Computed values

When huntite-type GdCr₃(BO₃)₄ is calculated with r2SCAN+U, the nearest neighbours (B–O) is 1.37 Å, the nearest neighbours (Cr–O) is 1.96 Å and the nearest neighbours (Gd–O) is 2.36 Å.

When Ag3SbTe3 (R-3) is calculated with r2SCAN+rVV10, the highest phonon frequency is 151 cm-1, the highest longitudinal phonon frequency at gamma is 147 cm-1, the mean phonon frequency is 85 cm-1, the Debye temperature of the mean phonon frequency is 163 K, the widest phonon gap is 0 cm-1 and the zero point energy is 15.8 meV/atom.

When cubic RbMgF₃ is calculated with r²SCAN, the mean on site force constant (Rb) is 73 N/m, the mean on site force constant (Mg) is 166 N/m and the mean on site force constant (F) is 92 N/m.

We ran r2SCAN with spin–orbit coupling on p-type conduction in Bi₂PdO₄ (P4/ncc) (remark: The undoped crystal's own electrons and holes change the coefficient by 10 μV/K or more up to 10¹⁹ per cm³ at 300 K, up to 10²⁰ at 600 K and up to 10²⁰ at 900 K, and the second set's often at heavier doping and lower temperature too. Those values hang on the gap, and on giving electrons and holes the same relaxation time. r2SCAN usually makes a gap too narrow. HSE06 gives these bands a gap of 1.43 eV) and found that its Seebeck coefficient at 300 K (doping 1e+18 per cm³) is 212 μV/K, its Seebeck coefficient at 300 K (doping 1e+19 per cm³) is 474 μV/K, its Seebeck coefficient at 300 K (doping 1e+20 per cm³) is 294 μV/K and its Seebeck coefficient at 300 K (doping 1e+21 per cm³) is 79 μV/K.

We ran r²SCAN on KF (Pm-3m) and found that its electronic permittivity is 2.11, its ionic permittivity is 6.10, its refractive index is 1.45, its birefringence is 0.000, its reflectance below the gap is 0.034 and its electronic polarisability is 2.07 Å³ per formula unit. Experiment gives KF (carobbiite, Fm-3m) a refractive index of 1.362 (at 589 nm). Experiment gives KF (phase not stated) an electronic permittivity of 1.85 (4 K).

When conduction-band electrons in Sr₅Ge₂N₆ (C2/c) is calculated with HSE06 with spin–orbit coupling, the highest power factor over relaxation time (300 K) is 2.2 ×10¹⁰ W/(m K² s), the highest power factor over relaxation time (600 K) is 6.2 ×10¹⁰ W/(m K² s) and the highest power factor over relaxation time (900 K) is 10 ×10¹⁰ W/(m K² s).

We ran r2SCAN+rVV10 on TlBiSe2 (R-3m) and found that its volume is 29 Å³/atom.

We ran r2SCAN+U+rVV10 and HSE06 on NiMn₅O₁₂ (C2/m) and found that its static dielectric constant is 14.

We ran r²SCAN on SmOF (R-3m) and found that its volume is 14 Å³/atom.

We ran r2SCAN and r2SCAN+rVV10 on SiP₂S₆ (R3) and found that its refractive indices for light polarised (across c) is 2.742 and its refractive indices for light polarised (along c) is 2.107.

We ran HSE06 with spin–orbit coupling on Pt2NiGe (Fmmm) and found that its undoped Seebeck coefficient (a, 300 K) is 16 μV/K, its undoped Seebeck coefficient (a, 600 K) is 19 μV/K, its undoped Seebeck coefficient (a, 900 K) is 7 μV/K, its undoped Seebeck coefficient (b, 300 K) is 14 μV/K, its undoped Seebeck coefficient (b, 600 K) is 19 μV/K and its undoped Seebeck coefficient (b, 900 K) is 10 μV/K.

We ran HSE06 with spin–orbit coupling on p-type conduction in GaGeAsS (P3m1) and found that its Seebeck coefficient at 900 K (doping 1e+18 per cm³) is 588 μV/K, its Seebeck coefficient at 900 K (doping 1e+19 per cm³) is 391 μV/K, its Seebeck coefficient at 900 K (doping 1e+20 per cm³) is 202 μV/K and its Seebeck coefficient at 900 K (doping 1e+21 per cm³) is 74 μV/K.

When GaNbO4 (P2/c) is calculated with r²SCAN, the volume is 11 Å³/atom. Measurements on GaNbO4 (C2) find a volume of 12.59 Å³/atom (diffraction).

We ran r²SCAN on Hf(AsO₄)F (C2/m) and found that its band gap's slope at 300 K is -1.85 meV/K, its band gap's zero point shift is -981 meV, its band gap's shift at 300 K is -1311 meV, its band gap's change from 0 to 300 K is -330 meV and its mean electronic permittivity is 3.40.

When BaP2O6 (P21/c) is calculated with HSE, the electronic permittivity is 2.60, the refractive index is 1.61, the birefringence is 0.021, the reflectance below the gap is 0.055 and the electronic polarisability is 10.5 Å³ per formula unit. When BaP2O6 (amorphous) is measured, the refractive index is 1.5899 (at 546.1 nm).

We ran r2SCAN with spin–orbit coupling on conduction-band electrons in K₂ZnBr₄ (P2₁) and found that its Seebeck coefficient at 300 K (doping 1e+18 per cm³) is -377 μV/K, its Seebeck coefficient at 300 K (doping 1e+19 per cm³) is -189 μV/K and its Seebeck coefficient at 300 K (doping 1e+20 per cm³) is -57 μV/K.

We ran r²SCAN on triclinic BiTaO₄ (at 300 K) and found that its cubic forces at classical thermal displacements percent of harmonic is 14, its four phonon percent of heat carrying phonons scattering is 13 and its tunnelling percent of conductivity is 32.

When Cu₃In₃O₈ (P2₁/c) is calculated with r²SCAN, the rms displacement at 298 K (Cu, a) is 0.062 Å, the rms displacement at 298 K (Cu, b) is 0.083 Å, the rms displacement at 298 K (Cu, c) is 0.075 Å, the rms displacement at 298 K (In, a) is 0.075 Å, the rms displacement at 298 K (In, b) is 0.063 Å and the rms displacement at 298 K (In, c) is 0.063 Å.

We ran r²SCAN on AgAlS₂ (Pna2₁) and found that its largest longitudinal e is 0.35 C/m², its largest longitudinal d is 5.7 pC/N, its largest shear d is 9.4 pC/N, its size of hydrostatic d is 0.8 pC/N, its largest longitudinal g is 80.4 mV m/N and its largest thickness coupling k2 is 1.4 %.

We ran r2SCAN+U on Mg₅CoO₆ (C2/m) and found that its rms displacement at 298 K (Mg, a) is 0.064 Å, its rms displacement at 298 K (Mg, b) is 0.064 Å, its rms displacement at 298 K (Mg, c) is 0.064 Å, its rms displacement at 298 K (Co, a) is 0.062 Å, its rms displacement at 298 K (Co, b) is 0.059 Å and its rms displacement at 298 K (Co, c) is 0.060 Å.

When MgFeP₂O₇ (P-1) is calculated with r2SCAN+U, the theoretical band gap is 3.6 eV.

We ran r2SCAN+U on CoPt₃O₆ (Cmmm) and found that its vibrational free energy (50 K) is 73 meV/atom, its vibrational free energy (100 K) is 72 meV/atom, its vibrational free energy (200 K) is 64 meV/atom, its vibrational free energy (298 K) is 49 meV/atom, its vibrational free energy (600 K) is -32 meV/atom and its vibrational free energy (1000 K) is -194 meV/atom.

We ran r²SCAN on pyrochlore Cd₂Ta₂O₇ and found that its electronic permittivity is 5.15, its ionic permittivity is 114, its refractive index is 2.27, its birefringence is 0.000, its reflectance below the gap is 0.151 and its electronic polarisability is 19.4 Å³ per formula unit.

We ran r2SCAN with spin–orbit coupling on p-type conduction in K₆Si₂O₇ (P2₁/c) (remark: The holes are so heavy that they may hop rather than move in bands, which the calculation assumes) and found that its Seebeck coefficient at 600 K (doping 1e+18 per cm³) is 800 μV/K, its Seebeck coefficient at 600 K (doping 1e+19 per cm³) is 601 μV/K, its Seebeck coefficient at 600 K (doping 1e+20 per cm³) is 403 μV/K and its Seebeck coefficient at 600 K (doping 1e+21 per cm³) is 202 μV/K.

We ran r²SCAN on Ba₆Nb₂O₁₁ (P1) and found that its refractive indices for light polarised (at θ = 79° from z and φ = 145° from x) is 1.993, its refractive indices for light polarised (at θ = 65° from z and φ = −120° from x) is 2.016 and its refractive indices for light polarised (at θ = 28° from z and φ = 34° from x) is 2.018.

We ran r²SCAN on ZnCrN₂ (Pna2₁) (remark: may be too low, without LO-TO splitting) and found that its highest phonon frequency is 679 cm-1.

When Co2(OH)3Br (C2/m) is calculated with r2SCAN+U, the nearest neighbours (O–H) is 0.97 Å, the nearest neighbours (Co–O) is 2.06 Å and the nearest neighbours (H–Br) is 2.34 Å.

When Pt₃Sb (I4/mmm) is calculated with r²SCAN (remark: has imaginary modes), the most imaginary phonon frequency is -50 cm-1 and the highest phonon frequency is 190 cm-1.

When conduction-band electrons in Mg₂ZnCrN₄ (I-42m) is calculated with HSE06 with spin–orbit coupling, the highest power factor over relaxation time (300 K) is 5.5 ×10¹⁰ W/(m K² s), the highest power factor over relaxation time (600 K) is 16 ×10¹⁰ W/(m K² s) and the highest power factor over relaxation time (900 K) is 28 ×10¹⁰ W/(m K² s).

When p-type conduction in Cs₃As₂Cl₉ (P-3m1) is calculated with HSE06 with spin–orbit coupling, the highest power factor over relaxation time (300 K) is 4.8 ×10¹⁰ W/(m K² s), the highest power factor over relaxation time (600 K) is 11 ×10¹⁰ W/(m K² s) and the highest power factor over relaxation time (900 K) is 16 ×10¹⁰ W/(m K² s).

We ran r²SCAN on MnGaSe₃ (Pnma) (at 600 K) and found that its median free path (heat carriers) is 9.2 nm, its median speed (heat carriers) is 1.7 km/s and its median lifetime (heat carriers) is 5.2 ps.

When holes in Pb2O(SO4) (C2/m) is calculated with HSE06 with spin–orbit coupling, the Seebeck coefficient at 300 K (doping 1e+18 per cm³) is 662 μV/K, the Seebeck coefficient at 300 K (doping 1e+19 per cm³) is 464 μV/K, the Seebeck coefficient at 300 K (doping 1e+20 per cm³) is 268 μV/K and the Seebeck coefficient at 300 K (doping 1e+21 per cm³) is 96 μV/K.